Formula, Symmetry, Case, Functional, Remark, Result, measured
tungsten titanium oxide WTiO₄, Cmmm, -, DFT (PBEsol), -, DOS within ~0.2 eV of EF 0.621 states/eV per atom, -
Si4GeCSn2, Cm, +0.75% biaxial strain in the (001) plane, DFT (PBEsol), -, DOS within ~0.2 eV of EF 0.120 states/eV per atom; strain energy 1.001 meV per atom; mean in-plane stress σ∥ (positive = tensile) 1.095 GPa, -
zirconium lead sulfide ZrPbS₄, P3m1, -, rev-vdW-DF2, doubtful: the gap is so narrow that the bands may be inverted, hole effective mass (harmonic mean over directions) 0.793 m0, -
Rh-Cu compound RhCu, P6̄m2, -, PET-OMat-S (machine-learned potential), -, bulk modulus B0 185 GPa, -
WSeTe, R3m, -, rev-vdW-DF2, -, lowest q = 0 optical phonon frequency ν_opt (minus sign if imaginary) 136.4 cm^-1, -
thortveitite-type In2Ge2O7, C2/m, at 5 GPa, HSE06@PBE, -, computed band-gap energy 3.99 eV, In2Ge2O7 (C2/m) at ambient pressure: band gap 4.43 eV
Ta₂NbPS₁₀, Pmm2, pressure: 0.5 GPa, DFT (PBEsol), doubtful: the cell's symmetry or starting geometry may have kept it from a lower structure, lattice parameter a 4.516 Å; lattice parameter b 8.578 Å; c-axis lattice parameter 7.700 Å; density 4.489 g/cc; ⟨dNN⟩ 2.280 Å; shortest Ta nearest-neighbour distance 2.238 Å, -
titanium mercury carbide Ti₂HgC₂, P4mm, -, DFT (PBE), -, mean atomic volume 17.3 Å^3/atom, -
Ag-Mo compound Ag₃Mo, Fm3̄m, -, r2SCAN meta-GGA, not the ground state; doubtful: the cell isn't fully relaxed, DOS within ~0.2 eV of EF 1.084 states/eV per atom; average vF 2.297 10⁵ m/s; degree of spin polarisation around EF -18.87 %; largest atomic spin magnetic moment 0.092 μ_B, -
lanthanum niobium oxide La₃NbO₇, Cmcm, -4.5% [100] uniaxial strain, DFT (PBE), -, longest La–neighbour distance in the first coordination sphere 2.724 Å; mean transverse normal strain 1.781 %, -
CsVBr3, P63/mmc, -, DFT (PBEsol), not the ground state, mean atomic volume 30.7 Å^3/atom, volume 31.36 Å³/atom (diffraction)
tungsten molybdenum selenide WMoSe₄, -, nanosheet, rSCAN, -, valence band maximum below the vacuum level 5.50 eV, -
Hg₂AsCl, R3m, -, revPBE+D3(BJ), -, mean atomic volume 30.1 Å^3/atom, -
B₄AlNP₄, R3m, -, HSE06 hybrid DFT, -, computed minimum direct band gap 2.872 eV, -
ruthenium palladium nickel silicide Ru₂PdNiSi₄, Pm, -, SevenNet-0 (machine-learned potential), -, ΔHf -0.60 eV per atom, -
Al₃As₂PO₁₂, C2, -0.8% [001] uniaxial strain, DFT (PBE), -, lattice parameter a 8.815 Å; lattice parameter b 5.166 Å; c-axis lattice parameter 11.27 Å; density 2.938 g/cc; ⟨dNN⟩ 1.667 Å; shortest O nearest-neighbour distance 1.537 Å, -
NiAs-type SnCu, -, pressure: 6 GPa, DFT (PBE), -, DOS within ~0.2 eV of EF 0.326 states/eV per atom; average vF 11.57 10⁵ m/s, -
tin germanide SnGe, F4̄3m, -, r2SCAN meta-GGA, -, DOS within ~0.2 eV of EF 0.015 states/eV per atom; ΔE (vs. P3m1 phase) -64.66 meV per atom, -
MgZn₃SSe₃, Pm, ε_biax = +2% in the (001) plane, r2SCAN meta-GGA, -, mean atomic volume 23.0 Å^3/atom, -
Fe-Re compound Fe₂Re, P6₃/mmc, -, r2SCAN meta-GGA, -, net spin moment 1.43 μ_B/atom, -
Mg₂AsCl, P3m1, ε_biax = -2.4% in the (0001) plane, PBE+D3(BJ), -, strain energy 9.312 meV per atom; mean in-plane stress σ∥ (positive = tensile) -2.822 GPa, -
Y2TaNbO8, C2, +3% uniaxial strain along [010], DFT (PBE), -, mean atomic volume 12.7 Å^3/atom, -
cobalt nickel silicide Co₂Ni₃Si₁₀, C2/m, -, PET-OMat-S (machine-learned potential), -, mean atomic volume 13.0 Å^3/atom, -
Sr2CuCrO4, P4/mmm, -, DFT (PBEsol), not the ground state, DOS within ~0.2 eV of EF 0.357 states/eV per atom; degree of spin polarisation around EF 66.11 %; largest atomic spin magnetic moment 3.112 μ_B, -
lanthanum yttrium scandium oxide LaYSc₂O₆, P4/mmm, constrained to the LaYAl₂O₆ lattice, DFT (PBEsol), -, computed band-gap energy 2.27 eV, -
tin cadmium sulfide SnCdS₂, P4/mmm, +1% [100] uniaxial strain, MS2, -, DOS within ~0.2 eV of EF 0.171 states/eV per atom; average vF 6.617 10⁵ m/s, -
Y-Pb compound YPb₃, Pm3̄m, -, DFT (PBEsol), doubtful, free-carrier plasma energy averaged over all directions 6.827 eV, -
InAl3O6, R-3, -, SevenNet-l3i5 (machine-learned potential), -, mean atomic volume 10.4 Å^3/atom, -
Th-Ga compound ThGa₂, P6/mmm, ε_biax = -1.5% in the (0001) plane, PET-OMat-S (machine-learned potential), -, strain energy 6.113 meV per atom; mean in-plane stress σ∥ (positive = tensile) -2.972 GPa, -
Cr₂OSI₂, Pmm2, pressure: 2 GPa, r²SCAN+rVV10, -, net spin moment 1.00 μ_B/atom, -
tantalum vanadium nitride TaVN₂, P6̄m2, ε_biax = -1% in the (0001) plane, r²SCAN+SOC, -, DOS within ~0.2 eV of EF 0.053 states/eV per atom, -
molybdenum tungsten oxide MoW₂O₉, Cmmm, +1.5% [001] uniaxial strain, revPBE, -, computed band-gap energy 0.17 eV, -